Q: What does PBEsol give for AlV6Ge (Pm-3)?
A: The formation energy is -0.26 eV per atom.

Task: estimate the vdW-DF-cx result for rock-salt lead monoselenide (Fm-3m) ((110) in-plane biaxial strain of +1%, no out-of-plane cell relaxation).
Answer: energy relative to the unstrained cell 2.233 meV/atom and mean in-plane stress, positive in tension 1.173 GPa

Q: What does PBEsol give for Zn6Ru (Fm-3m)?
A: The volume is 14.7 Å³ per atom.

Q: What does HSE06 give for Rh2Y2Mg (Immm) (pressure: 3 GPa) (remark: without LO-TO splitting)?
A: The highest zone-center phonon frequency is 337 cm⁻¹.

Q: What does r²SCAN give for aluminium nitride (Fm-3m) (+2.4% shear deformation between [110] and [001])?
A: The mean distance to the nearest neighbour is 2.017 Å, the shortest distance from N to its first shell of neighbours is 2.017 Å and the longest distance from N to its first shell of neighbours is 2.017 Å.

Task: estimate the PET-OMat-S (machine-learned potential) result for HgNa2SiS4 (I-42m).
Answer: elastic constant C44 5.09 GPa, Poisson's ratio (Hill average) 0.379, longitudinal speed of sound in a polycrystal 3.869 km/s, transverse speed of sound in a polycrystal 1.709 km/s and elastic Debye temperature 196.1 K

Q: What does PBEsol give for Zn4Si (I4/m) (keeping the Al4Si lattice)?
A: The resistivity times mean free path, ρλ (along c) is 7.612 10⁻¹⁶ Ω m².

Q: What does PBEsol give for GaPt5P (P4/mmm) (remark: without LO-TO splitting)?
A: The highest zone-center phonon frequency is 362 cm⁻¹.

Q: What does PBEsol give for A15 AuNb3?
A: The volume is 17.3 Å³ per atom.
In the lab, it shows a volume of 17.56 Å³/atom (diffraction).

Task: estimate the PBEsol result for NbTaSc2O8 (P2) (remark: doubtful).
Answer: hole mass (harmonic mean over directions) 2.664 m_e

Task: estimate the r²SCAN-L result for BaAg2Se2 (I4/mmm).
Answer: calculated smallest direct gap 1.127 eV

Q: What does rVV10 give for Zr2SSe3 (C2/m)?
A: The lowest optical phonon at the zone centre (negative if imaginary) is 45.92 cm⁻¹.